formula  space group  system  method  remark  result  lab value
monoclinic Cu2O2Pb  C2/c, no. 15  -0.75% biaxial strain in the (010) plane  DFT (LDA)  -  calculated minimum direct energy gap 0.706 eV  unstrained Cu2O2Pb (C2/c): band gap 1.7 eV (powder, optical measurement)
CoPtAl  F-43m  -  SevenNet-0 (machine-learned potential)  without LO-TO splitting  highest optical phonon frequency at Γ 250 cm⁻¹  -
AlH3  R-3c  -0.8% biaxial strain in the (0001) plane  DFT-PBEsol  -  strain energy Es 0.448 meV/atom; average in-plane normal stress (+ tensile, − compressive) -0.627 GPa  -
monoclinic CrHO2  Pm, no. 6  -1.2% uniaxial strain along [001]  DFT-PBEsol  -  longest Cr–X distance (X = first-shell neighbor) 1.981 angstrom; mean lateral strain ε_lat 0.486 %  -
tetragonal F6InY  P4/mmm, no. 123  +1.5% biaxial strain in the (110) plane  GW (G0W0 from PBEsol)  -  calculated Eg 8.15 eV  -
WMo2NbSe8  P-6m2  -  DFT (LDA)  doubtful: it includes the strain energy of another functional's geometry  heat of formation -0.72 eV per atom  -
Li2Fe2PAs  P4mm  spins alternating (001) planes  LAK  doubtful: it includes the strain energy of another functional's geometry  energy relative to the ferromagnetically initialized state 3.49 meV per Fe atom  -
InGaP2  P3m1  -4.5% biaxial strain in the (0001) plane, other dimensions held  DFT-PBEsol  -  ⟨dNN⟩ 2.360 angstrom; d_min(In–first shell) 2.431 angstrom; longest In–X distance (X = first-shell neighbor) 2.486 angstrom  -
cubic LiMg3  Fm-3m, no. 225  -  DFT-PBE  -  DOS within ~0.2 eV of EF 0.323 states/eV per atom; Fermi-surface average of vF 10.13 10⁵ m/s  -
B2NP  R3m  -  HSEsol  -  calculated minimum direct energy gap 2.296 eV  -
Mn3GaN  Pm-3m  +5.4% shear strain between [110] and [001]  DFT (LDA)  -  DOS within ~0.2 eV of EF 0.752 states/eV per atom; spin polarization near the Fermi level -24.45 %; largest atomic spin magnetic moment 1.031 Bohr magnetons  unstrained Mn3GaN (cubic, Pm-3m): ordered moment 2.34 μB (for Mn, 4.2 K)
Ru2CoNi  R-3m  -1.2% biaxial strain in the (11-20) plane  DFT-PBEsol  -  cell length c 24.54 angstrom; density 11.27 g/cm3; ⟨dNN⟩ 2.512 angstrom; d_min(Co–first shell) 2.503 angstrom; longest Co–X distance (X = first-shell neighbor) 2.605 angstrom; perpendicular strain ε⊥ along the (11-20) normal 0.799 %  -
monoclinic ordered Cs0.5Rb1.5Se3  Cm, no. 8  -3% biaxial strain in the (001) plane  HSE06@PBE  -  calculated Eg 1.23 eV  -
In2GaAl3N6  Cm  +1.5% shear strain between [100] and [010]  PBE+D3  doubtful  hole conductivity effective mass (directional harmonic mean) 1.127 m_e  -
rhombohedral Cl6Cu2Re  R-3, no. 148  -  rSCAN  not the ground state; doubtful: it includes the strain energy of another functional's geometry  heat of formation -0.73 eV per atom  -
monoclinic AsGa2P3Sb2  Pm, no. 6  -  DFT (r2SCAN)  -  hole conductivity effective mass (directional harmonic mean) 0.635 m_e  -
trigonal HfN3TiV  P3m1, no. 156  +1.6% biaxial strain in the (10-10) plane, other dimensions held  MS2  -  DOS within ~0.2 eV of EF 0.502 states/eV per atom  -
orthorhombic As2GeKNa  Ima2, no. 46  -  WC  -  V/N 28.3 Å³/atom  -
orthorhombic SiTeZn3  Pmmm, no. 47  -  DFT (LDA)  -  heat of formation 0.23 eV per atom  -
cubic Co  Fm-3m, no. 225  -  DFT-PBE  -  Debye temperature ΘD from the average sound velocity 503.2 K  Debye temperature 410 K (cubic)
rhombohedral CuF4Sb  R-3m, no. 166  -  DFT-PBE  -  V/N 14.2 Å³/atom  -
trigonal Cd6SSe4Te  P3m1, no. 156  -  MACE-MPA-0 (machine-learned potential)  without LO-TO splitting  highest optical phonon frequency at Γ 247 cm⁻¹  -
tetragonal AlAs2Ga2N  I-4m2, no. 119  -  PBE+D4  without LO-TO splitting  highest optical phonon frequency at Γ 476 cm⁻¹  -
Sr3HfTi2O9  P4/mmm  -  DFT-PBE  -  V/N 13.0 Å³/atom  -